According to HSE06 hybrid DFT, Cd(OH)2 (space group P-3m1) has a calculated minimum vertical gap between the valence and conduction bands of 3.84 eV.
At the HSE06 hybrid DFT level, Na2PO3 (space group C2/m, No. 12) shows a calculated minimum vertical gap between the valence and conduction bands of 6.64 eV.
According to r²SCAN+rVV10, Ta2Cu5S8 (space group I-42m, No. 121) has an E_form of -0.67 eV per atom.
According to r2SCAN meta-GGA, ordered RhGe0.5Si0.5 (space group P21/m, No. 11) has an E_form of -0.70 eV per atom.
At the r2SCAN meta-GGA level, FeCrScSi2 (space group P4/nmm, No. 129) shows a volume of 14.7 A^3/atom.
According to r2SCAN meta-GGA, BeNiTi (space group Cmcm, No. 63) (remark: the magnetic order is undecided) has a magnetic moment per atom of 0.15 μB/atom.
According to r2SCAN meta-GGA, Cu2GeO4 (space group I-42m, No. 121) has a maximum on-site magnetic moment of 0.67 Bohr magnetons, a J_s of 0.00 T and an energy change from FM to the most stable non-FM ordering of -10 meV per magnetic atom. In the lab, Cu2GeO4 (I41/amd) shows an ordered moment of 0.89 μB (for Cu, roughly, at 2 K, by neutron diffraction, on a powder).
At the r2SCAN meta-GGA level, CuAgF3 (space group Pnma, No. 62) shows a maximum on-site magnetic moment of 0.74 Bohr magnetons, a J_s of 0.00 T and an energy change from FM to the most stable non-FM ordering of -34 meV per magnetic atom.
According to HSE06 hybrid DFT, AlSc3O6 (space group Pna21, No. 33) has an E_form of -3.54 eV per atom.
According to r²SCAN+rVV10, Mn4K2As3F (space group I-4m2, No. 119) has a maximum on-site magnetic moment of 3.93 Bohr magnetons, a J_s of 0.00 T and an energy change from FM to the most stable non-FM ordering of -403 meV per magnetic atom.
At the DFT (PBE) level, Al2LiB6 (space group P6/mmm, No. 191) shows a magnetic moment per atom of 0.00 μB/atom.
According to r²SCAN+rVV10, Mo9Ba4S22 (space group P-1, No. 2) has a compression modulus of 51 GPa.
At the DFT (PBE) level, Co2FeMnAs2 (space group P21/m, No. 11) shows a crystallographic density D_x of 8.31 g/cm3, an energy relative to competing phases of 31 meV per atom, a cohesive energy (E_coh) of 4.32 eV per atom and a D(E_F) of 0.44 per eV per atom.
At the DFT (PBE) level, VAl3O6 (space group R3, No. 146) shows a volume of 9.2 A^3/atom.
At the r2SCAN meta-GGA level, Cs3NiO3 (space group P21/m) shows a crystallographic density D_x of 4.52 g/cm3, an energy relative to competing phases of -2 meV per atom and a cohesive energy (E_coh) of 3.46 eV per atom.
According to r2SCAN meta-GGA, FeMnKS3 (space group C2221, No. 20) has a calculated bandgap energy of 0.65 eV.
According to r2SCAN meta-GGA, Fe2CuTlS4 (space group Cm, No. 8) has a magnetic moment per atom of 0.00 μB/atom.
At the r2SCAN meta-GGA level, NbMn6Ge6 (space group P6/mmm) shows a calculated bandgap energy of 0.00 eV.
At the r²SCAN+rVV10 level, Sn2OTe (space group P21/m, No. 11) shows a volume of 24.7 A^3/atom.
At the HSE06 hybrid DFT level, Li3PO2F4 (space group Ama2, No. 40) shows a calculated minimum vertical gap between the valence and conduction bands of 8.42 eV, a crystallographic density D_x of 2.13 g/cm3 and an energy relative to competing phases of 39 meV per atom.
According to r²SCAN+rVV10, In2CaAs2 (space group R-3m, No. 166) has an E_form of -0.77 eV per atom.
At the DFT (PBE) level, CeSrN2 (space group R-3m, No. 166) shows an E_form of -1.17 eV per atom.
At the r2SCAN meta-GGA level, AgTi2 (space group I4/mmm, No. 139) shows a magnetic moment per atom of 0.00 μB/atom.
At the r2SCAN meta-GGA level, VNa3O4 (space group P-43m, No. 215) shows an E_form of -2.30 eV per atom. In the lab, VNa3O4 (phase not stated) shows a formation enthalpy of -1756 kJ/mol (hexagonal).